Computed values

Within r2SCAN+U+rVV10, Bi3Mn4O12(NO3) (P312) is found to have a N–O nearest-neighbor distance of 1.25 Å, a Mn–O nearest-neighbor distance of 1.85 Å and a Bi–O nearest-neighbor distance of 2.12 Å. SrSn(AsO$_{4}$)$_{2}$ (P$\bar{3}$) was studied in r2SCAN, where its E_above_hull equals 56 meV per atom, its atomization energy per atom equals 4.66 eV per atom, its theoretical density equals 4.85 g cm⁻³ and its ΔE$_{f}$ with SOC equals -1.859 eV per atom. Within r2SCAN, BaRhSi$_{2}$ (Cmcm) is found to have a lightness (L*) of 68, a CIE a* of 5, a CIELAB b* of 0.00 and a CIE 1976 a,b chroma of 5. Within r2SCAN+rVV10, C$_{3}$H$_{7}$N$_{5}$O$_{6}$ (P$\bar{1}$) is found to have a Bader volume averaged over C sites of 5.0 Å³, a Bader volume averaged over H sites of 2.0 Å³, a Bader volume averaged over O sites of 16.2 Å³ and a Bader volume averaged over N sites of 12.0 Å³. Within r2SCAN, Cs$_{4}$UO$_{5}$ (I4/m) is found to have a calculated spin-orbit-corrected direct band-gap energy of 2.14 eV. MnAsO$_{4}$·H$_{2}$O (C2/c) was studied in HSE06, where its calculated E$_{g}$^dir equals 3.87 eV. Y$_{2}$CoAuAl$_{4}$ (Amm2) was studied in r2SCAN, where its elastic constant C$_{44}$ equals 51.2 GPa, its elastic constant C$_{55}$ equals 60.8 GPa and its elastic constant C$_{66}$ equals 97.5 GPa. La5Ti4O15 (P21/c) was studied in r2SCAN+U, where its atomic volume equals 12.3 A^3/atom. As measured, La5Ti4O15 (P-3c1) has a volume of 12.33 Å³/atom (293 K, diffraction). CsLiNpO$_{3}$ (Cmcm) was studied in r2SCAN, where its Li–O nearest-neighbor distance equals 1.91 Å, its Np–O nearest-neighbor distance equals 2.26 Å and its Cs–O nearest-neighbor distance equals 3.23 Å. Within r2SCAN+rVV10, KGaBiH (P3m1) is found to have a conduction-band effective mass of 0.03 m₀. Within r2SCAN+U, Sr$_{2}$NiIrO$_{6}$ (P2$_{1}$/c) is found to have an electron effective mass m$_{e}$* at 3° from a of 1.9 m₀ and an electron effective mass m$_{e}$* at 3° from the (001) normal of 3.3 m₀. Within r2SCAN+U+rVV10 shifted to the HSE06 gap, YMnCl6 (C2) is found to have a calculated absorption edge offset above E$_{g}$ of 0.18 eV, an energy at which direct absorption first reaches 10 per micrometre of 2.59 eV, an absorption coefficient at 589 nm from direct transitions of 0.00 per μm and an ideal solar cell efficiency η (thickness L = 0.5 μm, direct absorption) of 18.3 %. Within r2SCAN+SOC, LiTl$_{2}$SrBr$_{5}$ (Cmc2$_{1}$) is found to have a SOC-induced valence-band spin splitting of 18 meV, a VB spin-splitting coefficient α of 0.10 eV Å, a conduction-band spin splitting of 44 meV and a spin-splitting parameter α of the conduction band of 0.39 eV Å. VNiAl (Cmcm) was studied in r2SCAN, where its 3d orbital population per V atom (occupied states) equals 4.0, its occupied V 3d band center relative to the Fermi level equals -1.70 eV, its 3d orbital population per Ni atom (occupied states) equals 8.9, its occupied Ni 3d band center relative to the Fermi level equals -2.38 eV, its 3p orbital population per Al atom (occupied states) equals 2.5 and its occupied Al 3p band center relative to the Fermi level equals -3.86 eV. La$_{6}$Ge$_{3}$TeS$_{2}$ (C2/m) was studied in r2SCAN+rVV10, where its lightness (L*) equals 62, its CIE a* equals 2, its CIELAB b* equals -4 and its CIE 1976 a,b chroma equals 5. Within r2SCAN, BaAgInSn2 (I4mm) is found to have an elastic shear modulus of 17.9 GPa, a modulus of elasticity in tension of 47.9 GPa, a Poisson's ratio ν of 0.34, a theoretical density of 6.91 g cm⁻³, a bulk modulus (K) of 48.7 GPa and an A^U of 0.75. Ga$_{2}$Se$_{3}$ (digallium triselenide) (P6$_{1}$22) was studied in r2SCAN+rVV10, where its 4s orbital population per Ga atom (occupied states) equals 1.0, its DOS-weighted average of E − E$_{VBM}$ over occupied Ga 4s states equals -7.24 eV, its 4p orbital population per Ga atom (occupied states) equals 1.7, its 4p orbital population per Se atom (occupied states) equals 4.4 and its DOS-weighted average of E − E$_{VBM}$ over occupied Se 4p states equals -2.72 eV. Within r2SCAN, Li4Hg4In3 (P2/m) is found to have a Bader volume averaged over Li sites of 3.8 Å³, a Bader volume averaged over Hg sites of 31.4 Å³ and a Bader volume averaged over In sites of 28.9 Å³. Ba$_{6}$AuAs$_{2}$N (P2$_{1}$/c) was studied in r2SCAN+rVV10, where its Bader volume averaged over Ba sites equals 32.0 Å³, its Bader volume averaged over Au sites equals 44.5 Å³, its Bader volume averaged over As sites equals 46.2 Å³ and its Bader volume averaged over N sites equals 20.5 Å³. Sc$_{4}$ZnGa$_{3}$ (R$\bar{3}$m) was studied in r2SCAN, where its real dielectric function ε$_{1}$(633 nm) equals 1.3 and its Im(ε) at 633 nm equals 27. La$_{2}$AsS (P4/mmm) was studied in r2SCAN+rVV10, where its ρλ along the worst axis equals 20.9 ×10⁻¹⁶ Ω m². AgPa$_{2}$NbO$_{8}$ (I$\bar{4}$) was studied in r2SCAN shifted to the HSE06 gap, where its refractive index extrapolated to infinite wavelength equals 2.28, its clamped-ion dielectric permittivity ε(∞) equals 5.19, its RI at 589 nm equals 2.37, its optical anisotropy Δn in the long-wavelength limit equals 0.020, its optical anisotropy Δn (589 nm) equals 0.025 and its Abbe number equals 18. Within r2SCAN, Zr$_{5}$Ni$_{2}$Sb (I4/mcm) is found to have a DOS at the Fermi level of 0.87 per eV per atom. Within r2SCAN, Li$_{4}$AlTcO$_{6}$ (C2) is found to have an Al–O nearest-neighbor distance of 1.90 Å, a Tc–O nearest-neighbor distance of 1.91 Å and a Li–O nearest-neighbor distance of 2.03 Å.